* TiGeO4 (C2/c), Ti-site Zr, site fraction 1/4: GGA-PBEsol (remark: doubtful: it relaxed to a cell whose proportions differ from the given one's by over 8%) computed largest E_g near the Fermi energy 2.653 eV, computed E_LUMO − E_HOMO 2.653 eV
* CdBe3S3Se (P3m1), neutral S vacancy (site 3 of 3), 32-atom cell: HSE06@PBE computed largest E_g near the Fermi energy 1.269 eV, computed E_LUMO − E_HOMO 1.269 eV
* proustite (Ag3AsS3), As-site Si, 16.7% Si doping: PBE+D3 computed largest E_g near the Fermi energy 0.330 eV, computed E_LUMO − E_HOMO 0.000 eV; vs observed: undoped Ag3AsS3 (proustite, R3c): band gap = 1.85 eV (powder, diffuse reflectance spectroscopy)
* GaNO4 (I-4), Sn substituting for Ga, 1 in 4: HSE06@PBE (remark: doubtful) computed largest E_g near the Fermi energy 2.627 eV
* rocksalt MgO: HSE computed largest E_g near the Fermi energy 6.500 eV, computed E_LUMO − E_HOMO 6.500 eV; vs observed: band gap = 7.8 eV
* InSc5N6 (P-3m1), neutral antisite In on the Sc sublattice (site 3 of 3), 36-site supercell: LDA computed largest E_g near the Fermi energy 0.600 eV, computed E_LUMO − E_HOMO 0.600 eV
* ordered In0.25Ga0.75As (Cm), As-site P (site 1 of 8), site fraction 1/24: HSE computed largest E_g near the Fermi energy 0.792 eV, computed E_LUMO − E_HOMO 0.792 eV; vs observed: In0.25Ga0.75As (alloy, F-43m): band gap = 1.18 eV (film, strained on GaAs, optical measurement)
* Ti3MnO8 (P63mc), neutral Mn-on-Ti antisite, 24-atom cell: LDA+U computed largest E_g near the Fermi energy 1.560 eV, computed E_LUMO − E_HOMO 1.560 eV
* Zn2GaAl3O8 (R-3m), Cu substituting for Zn, 1 in 4: SCAN computed largest E_g near the Fermi energy 2.701 eV, computed E_LUMO − E_HOMO 0.000 eV
* Hf2ZrS6 (P-3m1), Se substituting for S (site 1 of 3), 1 in 24: HSE06@PBE computed largest E_g near the Fermi energy 1.617 eV, computed E_LUMO − E_HOMO 1.617 eV
* GeBi2Sb2Te7 (P3m1), neutral missing Te atom (site 7 of 7), 48-site supercell: HSE (remark: doubtful: the step to a band edge, which was taken from another method's bands, may not hold here) computed largest E_g near the Fermi energy 0.585 eV, computed E_LUMO − E_HOMO 0.585 eV
* In2GaAlN4 (Pm): GGA-PBEsol computed largest E_g near the Fermi energy 0.607 eV, computed E_LUMO − E_HOMO 0.607 eV
* ordered Mg0.25Zn0.75O (P3m1), neutral Mg self-interstitial, 32-site supercell: GGA-PBEsol computed largest E_g near the Fermi energy 0.803 eV, computed E_LUMO − E_HOMO 0.000 eV; vs observed: Mg0.25Zn0.75O (alloy, wurtzite, P63mc): band gap = 3.8 eV (film, 300 K, optical absorption)
* TiSiC2 (R3m), neutral missing C atom (next to 3 Si and 1 Ti), 64-site supercell: LDA computed largest E_g near the Fermi energy 0.939 eV, computed E_LUMO − E_HOMO 0.000 eV
* Al5InP6 (P3m1), neutral missing P atom (site 2 of 6), 48-site supercell: HSE computed largest E_g near the Fermi energy 0.593 eV, computed E_LUMO − E_HOMO 0.000 eV
* MoW2S3Se3, Se-site I (site 3 of 3) in a sheet, 16.7% I doping: LDA computed largest E_g near the Fermi energy 1.307 eV, computed E_LUMO − E_HOMO 0.000 eV
* Sc4Y4Si4O19F (P1): revPBE computed largest E_g near the Fermi energy 4.546 eV, computed E_LUMO − E_HOMO 0.249 eV
* HfMg4N4 (P-43m), N-site C, site fraction 1/16: LDA computed largest E_g near the Fermi energy 1.702 eV, computed E_LUMO − E_HOMO 0.000 eV
* In3Al2As4Sb (P1), Ge substituting for In (site 1 of 3), 1 in 9: r²SCAN computed largest E_g near the Fermi energy 0.341 eV, computed E_LUMO − E_HOMO 0.000 eV
* rhombohedral Sb2Te3 (R-3m): r2SCAN+D3(BJ) computed largest E_g near the Fermi energy 0.352 eV, computed E_LUMO − E_HOMO 0.352 eV; vs observed: band gap = 0.3 eV (rhombohedral)
* rutile-type SiO2, neutral O self-interstitial, 24-site supercell: PBE0@PBE computed largest E_g near the Fermi energy 7.953 eV, computed E_LUMO − E_HOMO 7.953 eV; vs observed: undoped SiO2 (P42/mnm): optical gap = 8.75 eV (single crystal, 290 K, optical absorption threshold)
* PbSn3Se4 (Pm-3m): PBE0 computed largest E_g near the Fermi energy 0.495 eV, computed E_LUMO − E_HOMO 0.495 eV
* Al2AsP (P-4m2): LDA computed largest E_g near the Fermi energy 1.158 eV, computed E_LUMO − E_HOMO 1.158 eV
* phenacite-type Ge3N4, N-site S (site 1 of 2), site fraction 1/16: GGA-PBE computed largest E_g near the Fermi energy 1.391 eV, computed E_LUMO − E_HOMO 0.000 eV
* ordered ZnS0.5Te0.5 (P3m1): GGA-PBEsol (remark: doubtful) computed largest E_g near the Fermi energy 0.201 eV; vs observed: ZnS0.5Te0.5 (alloy): band gap = 2.36 eV
* ferroelectric LiNbO3 (R3c): HSE computed largest E_g near the Fermi energy 4.905 eV, computed E_LUMO − E_HOMO 4.905 eV; vs observed: optical gap = 3.78 eV
* SnGeSe2 (Pmn21), neutral Se vacancy (next to 3 Ge), 32-atom cell: LDA computed largest E_g near the Fermi energy 0.303 eV, computed E_LUMO − E_HOMO 0.303 eV
* Sn3HfO8 (C222), O-site N (site 3 of 3), 12.5% N doping: B3LYP computed largest E_g near the Fermi energy 3.136 eV, computed E_LUMO − E_HOMO 3.136 eV, total magnetic moment per cell 1 μ_B, max. atomic spin moment m_s 0.626 μ_B
* ZrNCl (R-3m): PBE+D3(BJ) computed largest E_g near the Fermi energy 1.764 eV, computed E_LUMO − E_HOMO 1.764 eV; vs observed: band gap = 3.0 eV
* Ti2ZrPb3O9 (Pm), Pb-site Ba (4-fold site), site fraction 1/6: HSE computed largest E_g near the Fermi energy 3.401 eV, computed E_LUMO − E_HOMO 3.401 eV
* Mg2GeO4 (P-3m1): HSE06@PBE computed largest E_g near the Fermi energy 5.140 eV, computed E_LUMO − E_HOMO 5.140 eV; vs observed: Mg2GeO4 (spinel, Fd-3m): optical gap = 5.1 eV (film, spectroscopic ellipsometry)
* zincblende GaSb (F-43m), Sb-site Sn, site fraction 1/16: r²SCAN computed largest E_g near the Fermi energy 0.358 eV, computed E_LUMO − E_HOMO 0.000 eV; vs observed: undoped GaSb (zincblende, F-43m): band gap = 0.81 eV (4 K)